| Formula | Symmetry | System | Method | Volume [Å³/atom] | experiment |
|---|---|---|---|---|---|
| tetragonal PbTiO3 | P4mm | +1% biaxial strain in the (100) plane | DFT-LDA | 12.1 | unstrained PbTiO3 (P4mm): volume = 12.66 Å³/atom (90 K, diffraction) |
| Cd5SeTe4 | I-4 | - | PET-OMAD-S (machine-learned potential) | 32.9 | - |
| Ti3Ni2Ga | P4/mmm | - | DFT-LDA | 13.3 | - |
| Zr2CO | R-3m | +1% uniaxial strain along [0001] | DFT-LDA | 12.2 | - |
| SbSe3Tl3 | R3m | - | GGA-PBEsol | 29.0 | - |
| Mg2Te5Zn3 | I-4m2 | - | r²SCAN | 30.6 | - |
| InB3SbAs3 | Pm | - | MACE-MPA-0 (machine-learned potential) | 18.4 | - |
| HfTeH2 | R3m | - | PET-OMAD-S (machine-learned potential) | 13.3 | - |
| AgAuSn | R-3m | - | GGA-PBEsol | 21.0 | - |
| Hf2N3Y | P-3m1 | -1% uniaxial deformation along [0001] | HSE | 12.3 | - |
| Hg3MgSSe2Te | Cm | +1.2% (100) biaxial strain | r²SCAN | 29.6 | - |
| Ba2IrNZn | P4/mmm | - | optB88-vdW | 25.1 | - |